When the (11-20) face of Cd2HgSSe2 [P3m1] (6.4 Å film) is calculated with hybrid DFT (HSE06), the calculated band gap Eg is 2.07 eV. When BaCuF6 [R-3m] is calculated with DFT (LDA) (remark: doubtful: the run may have ended in a false, metastable or unconverged electronic or spin state), the magnetization M is 0.00 μB per atom. When substitutional As on the Se site (As_Se) (site 2 of 4) in TaWSe2Te2 [P3m1] (1 in 12) is calculated with TM (remark: doubtful: it includes the strain energy of another functional's geometry), the substitution energy is 1.68 eV. Measurements on CoSn (P6/mmm) find a band gap of 0 eV (metallic, no gap). When CoSn [Pm-3m] is calculated with WC, the calculated band gap Eg is 0.00 eV. When the (110) surface of Nb2WMo [Fm-3m] (4.5 Å film) is calculated with DFT (LDA) (remark: doubtful: it includes the strain energy of another functional's geometry), the specific surface energy is 3.16 J/m2. When a neutral Bi-on-In antisite (Bi_In) (site 2 of 2) in a sheet of Bi2In3SbTe9 (30-atom cell) is calculated with DFT (r2SCAN), the distance between the outermost atomic planes is 7.434 Å, the average outward relaxation of the first-neighbor shell around the defect is 0.114 Å and the maximum change in position of a host atom is 0.211 Å. We ran DFT-PBEsol on LaAgAl4Ge2 [R-3m] and found that its single-crystal elastic constant C33 is 143.5 GPa, its single-crystal elastic constant C44 is 40.19 GPa, its Voigt-Reuss-Hill Poisson ratio ν_VRH is 0.278, its longitudinal sound velocity vl (polycrystalline) is 5.237 km s⁻¹, its vt (polycrystal) is 2.905 km s⁻¹ and its θD^el is 351.8 K. We ran rVV10 on the (100) face of Ta4W [I4/m] (7.3 Å film) (remark: doubtful: it includes the strain energy of another functional's geometry) and found that its specific surface energy is 3.15 J/m2.